Calculated properties

* triclinic In3As2Sb (P1), +2.25% biaxial strain in the (010) plane: PET-OMat-S+D3(BJ) (machine-learned potential) mean atomic volume 31.5 Å³/atom
* rhombohedral GeTiO3 (R-3), -3% biaxial strain in the (0001) plane: vdW-DF2 mean atomic volume 14.8 Å³/atom
* cubic ordered Al0.75In0.25 (Pm-3m), -0.75% biaxial strain in the (111) plane: MACE-MPA-0 (machine-learned potential) mean atomic volume 18.7 Å³/atom
* monoclinic NiIr2PtSi4 (Pm): r²SCAN mean atomic volume 14.0 Å³/atom
* orthorhombic SSeI4 (Cmmm): rev-vdW-DF2 mean atomic volume 38.8 Å³/atom
* Sr2NbSnO6 (P4/mmm), at 2 GPa: PBEsol mean atomic volume 13.2 Å³/atom
* α-MnTe, +0.5% uniaxial strain along [1-100]: PBE mean atomic volume 23.2 Å³/atom [experiment: unstrained MnTe (P63/mmc): volume 25.25 Å³/atom (diffraction)]
* NiV2S4 (C2/m): PET-OMat-S (machine-learned potential) mean atomic volume 14.7 Å³/atom
* HfMo2ReS8 (P3m1), -1.5% uniaxial strain along [0001]: PBE+D3(BJ) mean atomic volume 17.9 Å³/atom
* RbHgF3 (Pm-3m), +2% biaxial strain in the (001) plane: PBE mean atomic volume 20.3 Å³/atom [experiment: unstrained RbHgF3 (Pm-3m): volume 17.86 Å³/atom (diffraction)]
* monoclinic Al2Ga2InN5 (Cm): PET-MAD-S 1.6+D3(BJ) (machine-learned potential) mean atomic volume 11.6 Å³/atom
* B2 FeCo (Pm-3m), +2% uniaxial strain along [111]: PET-OMat-S (machine-learned potential) mean atomic volume 11.6 Å³/atom [experiment: unstrained FeCo (Pm-3m): volume 11.66 Å³/atom (diffraction)]
* ZrTa2NbN4 (Cmmm), at 4.5 GPa: PBE mean atomic volume 10.9 Å³/atom
* cubic InZnPdCo (F-43m), at 4 GPa: PBEsol mean atomic volume 14.2 Å³/atom
* cubic perovskite CdRbF3: PBEsol mean atomic volume 17.5 Å³/atom
* trigonal ordered Sn0.375Ge0.625 (P3m1), +0.5% biaxial strain in the (0001) plane: PBEsol mean atomic volume 27.3 Å³/atom